PBE+U gives Gd2PtIn8 (P4/mmm) an atomic volume of 25 Å3/atom.
PET-OMat-S+D3(BJ) (machine-learned potential) predicts that trigonal ZrSn₄S₁₀ (P-3m1, trigonal) (-1.6% equibiaxial strain in (0001)) has an E_strain of 6.093 meV atom⁻¹ and a ⟨σ∥⟩ (tension positive) of -2.736 GPa.
PBEsol gives LaCu2Si2 (I4/mmm) (+3% uniaxial strain along [110]) an electronic density of states near the Fermi level (within about 0.2 eV) of 0.288 states/eV per atom and an E_strain of 6.251 meV atom⁻¹.
r²SCAN predicts that orthorhombic CsNaCoO₂ (Cccm, orthorhombic) has a largest atomic spin magnetic moment of 2.510 μB.
MACE-MPA-0 (machine-learned potential) gives HfGeO4 (Pc) an atomic volume of 11 Å3/atom. In the lab, HfGeO4 (I41/a) shows a volume of 10.34 Å³/atom (diffraction).
r2SCAN+rVV10 predicts that cubic V₂MnSi (Fm-3m, cubic) (remark: doubtful) has an electronic density of states near the Fermi level (within about 0.2 eV) of 0.646 states/eV per atom, a Fermi-surface average of vF of 3.493 10⁵ m/s, a spin polarisation in the vicinity of the Fermi level of -3.58 % and a largest atomic spin magnetic moment of 2.379 μB.
r²SCAN predicts that tetragonal Li₂IBr (P4/mmm, tetragonal) has a B0 of 24 GPa.
r²SCAN predicts that tetragonal Pb₃Ti₂SnO₉ (P4mm, tetragonal) has a hole eff. mass (directional harmonic avg.) of 0.626 m₀.
RPBE predicts that cubic PbTiO₃ has a hole eff. mass (directional harmonic avg.) of 0.410 m₀.
PBEsol predicts that hexagonal TaAs (P-6m2, hexagonal) has an elastic stiffness coefficient c33 of 378.9 GPa, an elastic stiffness coefficient c44 of 195.3 GPa, a ν_VRH of 0.247, an isotropic aggregate VP of 5.232 km/s, a polycrystalline transverse sound velocity of 3.032 km/s and a Debye temperature derived from elastic moduli of 389.1 K.
PBE gives HfTi4N5 (Immm) a ΔHf of -1.9 eV atom⁻¹.
PBEsol predicts that trigonal TiO₂ (P3₁21, trigonal) (remark: without LO-TO splitting) has a maximum zone-center phonon frequency (no LO-TO splitting) of 975 cm^-1. Measurements on TiO2 (rutile, P42/mnm) find a highest zone-centre phonon of 826 cm⁻¹ (Raman).